First-principles data

Task: estimate the PBEsol result for the (11-20) surface of LaIrAl2 in R3m (10.9 Å film).
Answer: theoretical band gap 0.00 eV

Task: estimate the LDA result for a (1 1 0)-oriented surface of Co3CuAl4 in P4/mmm (6.0 Å slab).
Answer: theoretical band gap 0.00 eV

Task: estimate the HSE06 result for a (0 1 0)-oriented surface of Ba5ZnIn2 in Pbam (14.1 Å slab).
Answer: theoretical band gap 0.00 eV

Task: estimate the HSE12s result for Zr2PdAl in P4/mmm.
Answer: theoretical band gap 0.00 eV

Task: estimate the BEEF-vdW result for a (0 1 0)-oriented surface of In2Al2PSb3 in Cm (4.4 Å slab).
Answer: theoretical band gap 1.58 eV

Q: What does HSE06+D3 give for MgI2 in R-3m?
A: The theoretical band gap is 4.49 eV.

Q: What does HSE06 give for Si3C in P-6m2?
A: The theoretical band gap is 0.00 eV.

Q: What does PBEsol give for Al4Te3S3 in Cm?
A: The theoretical band gap is 2.23 eV.

Task: estimate the LDA result for Sc2Te3 in P21/m.
Answer: theoretical band gap 0.15 eV

Task: estimate the HSE06 result for the (110) surface of MgRhPdZn in F-43m (8.6 Å film).
Answer: theoretical band gap 0.00 eV

Task: estimate the rVV10 result for an ultrathin sheet of BiSbSe2Te in P21/m (2-layer).
Answer: theoretical band gap 0.47 eV
As measured, bulk BiSbSe2Te (tetradymite solid solution, R-3m) has a band gap of 0.3 eV (77 K, scanning tunneling spectroscopy).

Q: What does rev-vdW-DF2 give for a slab cut parallel to the (001) plane of CaTiF6 (roughly 8 Å in thickness, outermost F sites occupied by Cl)?
A: The theoretical band gap is 3.27 eV.

Task: estimate the AM05 result for a (1 0 0)-oriented surface of SrPd2Si2 in I4/mmm (10.7 Å slab).
Answer: theoretical band gap 0.00 eV

Q: What does HSE06 give for the (100) surface of Pb3Sn2Se2Te3 in C2/m (19.1 Å film)?
A: The theoretical band gap is 0.51 eV.

Q: What does HSE06 give for a (1 0 0)-oriented surface of Fr2TaOCl5 in I4mm (14.2 Å slab)?
A: The theoretical band gap is 4.11 eV.

Task: estimate the r2SCAN result for a (11-20)-oriented surface of La2PAs in R-3m (4.3 Å slab).
Answer: theoretical band gap 1.33 eV

Q: What does PBEsol give for a (1 0 0)-oriented surface of In5As4Sb in Imm2 (8.7 Å slab)?
A: The theoretical band gap is 0.82 eV.

Task: estimate the HSE12s result for a (0 1 0)-oriented surface of Y3RhPd2In2Sn in Amm2 (6.6 Å slab).
Answer: theoretical band gap 0.00 eV

Q: What does HISS give for UGeTe in I4/mmm?
A: The theoretical band gap is 0.00 eV.

Task: estimate the HSE06 result for Ac4Se2TeSH4 in C2/m.
Answer: theoretical band gap 3.04 eV

Task: estimate the HSE06 result for a (1 1 0)-oriented surface of La2IrPd in Fm-3m (5.0 Å slab).
Answer: theoretical band gap 0.00 eV

Task: estimate the PBEsol+DMFT result for Cu2CrS4 in P-42m.
Answer: theoretical band gap 0.00 eV

Task: estimate the HSE12 result for Mg2HgS3 in Fdd2.
Answer: theoretical band gap 3.10 eV

Task: estimate the HSE06 result for Li2CdSiTe2Se2 in C2.
Answer: theoretical band gap 2.38 eV